DFT results

Task: estimate the SevenNet-0 (machine-learned potential) result for ordered W₀.₅Mo₀.₅N (Pmm2, No. 25) (biaxially strained by -2% in the (010) plane).
Answer: volume 10 Å³/atom

Task: estimate the SevenNet-l3i5 (machine-learned potential) result for Sr₂ZrNbO₆ (P4/mmm, No. 123) (at 3 gigapascals).
Answer: volume 14 Å³/atom

Task: estimate the PET-MAD-S 1.6 (machine-learned potential) result for SiGe (Cm) (+3% shear strain between [010] and [001]).
Answer: energy relative to the unstrained cell 2.691 meV/atom and shear stress 1.317 GPa

Q: What does LDA give for orthorhombic barium titanate (remark: doubtful: it includes the strain energy of another functional's geometry)?
A: The energy relative to the P4mm structure is -0.05 meV/atom.

Q: What does r²SCAN give for ordered Pd₂Ge₀.₇₅Si₀.₂₅ (Pmm2, No. 25) (at 16 gigapascals)?
A: The volume is 14 Å³/atom.

Task: estimate the GGA-PBEsol result for cubic strontium zirconate (Pm3̄m, No. 221) (remark: doubtful).
Answer: hole mass (harmonic mean over directions) 1.832 m_e

Task: estimate the GGA-PBE result for ordered Mg₀.₂₅Zn₀.₇₅O (P3m1, No. 156) (ε_biax = +2.4% in the (0001) plane, all other strains zero).
Answer: theoretical smallest direct gap 1.077 eV
In experiments on Mg0.25Zn0.75O (alloy, wurtzite, P63mc), the band gap is 3.8 eV (film, 300 K, optical absorption).

Task: estimate the PBE+D3(BJ) result for MoSSe (P3̄m1, No. 164) (P3̄m1 configuration, 10% heteroatomic pairs).
Answer: volume 18 Å³/atom

Task: estimate the HSE06@PBE result for Si₅Ge₇ (Cm, No. 8) (at 1 gigapascals).
Answer: theoretical smallest direct gap 0.781 eV

Task: estimate the MACE-MPA-0 (machine-learned potential) result for Pb₂Au (I4/mcm, No. 140).
Answer: formation energy -0.1 eV/atom
In the lab, it shows a formation enthalpy of -0.0217 eV/atom (298 K).

Q: What does r²SCAN give for HfMo₂N₃ (C2/m, No. 12)?
A: The formation energy is -0.9 eV/atom.

Q: What does GGA-PBEsol give for Ti5C2N3 (R-3m) (-3% biaxial strain in the (0001) plane)?
A: The volume is 9 Å³/atom.

Q: What does GGA-PBE give for ZrN (P63/mmc)?
A: The lattice constant a is 3.193 Å, the lattice constant c is 5.493 Å, the density is 7.207 g/cm³ and the mean distance to the nearest neighbour is 2.299 Å.
Experiment gives ZrN (cubic, Fm-3m) a density of 7.3 g/cm³ (293 K).

Task: estimate the GGA-PBEsol result for DyCeFe₂Si₂ (P4mm, No. 99) (biaxially strained by -0.5% in the (001) plane).
Answer: lattice constant a 3.976 Å, lattice constant c 6.466 Å, density 7.644 g/cm³, mean distance to the nearest neighbour 2.484 Å, shortest distance from Si to its first shell of neighbours 2.295 Å and longest distance from Si to its first shell of neighbours 2.311 Å

Q: What does GGA-PBEsol give for ordered In₀.₅Al₀.₅P₀.₅As₀.₅ (Pmm2, No. 25)?
A: The volume is 24 Å³/atom.

Task: estimate the revTPSS result for ordered Na₀.₂₅Li₁.₇₅O (Cm, No. 8) (remark: doubtful).
Answer: hole mass (harmonic mean over directions) 3.040 m_e

Q: What does PW91 give for ordered YTa₀.₅Nb₀.₅O₄ (C2, No. 5) (+1.5% uniaxial strain parallel to [010])?
A: The volume is 13 Å³/atom.

Q: What does GGA-PBEsol give for Li2YTe2F (Cmmm)?
A: The volume is 26 Å³/atom.

Task: estimate the revPBE result for magnesium germanium nitride (P3m1, No. 156).
Answer: formation energy -0.3 eV/atom

Task: estimate the WC result for Cs₂FeGaS₄ (C2, No. 5) (remark: doubtful).
Answer: mean electron effective mass 3.68 m_e

Q: What does GGA-PBE give for Nd₃Mn₄Cu₄ (Cmcm, No. 63)?
A: The volume is 19 Å³/atom.

Task: estimate the PBE+D3 result for In2SeS (R3m).
Answer: hole mass (harmonic mean over directions) 0.200 m_e, shear modulus (Hill average) 15.48 GPa, Young's modulus (Hill average) 39.28 GPa, elastic constant C11 68.44 GPa and elastic constant C12 22.16 GPa

Task: estimate the PET-OMAD-S+D3(BJ) (machine-learned potential) result for Li₂MgSb₂O₇ (I4/mmm, No. 139) (at 9 gigapascals).
Answer: volume 10 Å³/atom

Task: estimate the HSEsol result for SnZnO₂ (P4mm, No. 99) (at 2 gigapascals).
Answer: theoretical smallest direct gap 1.706 eV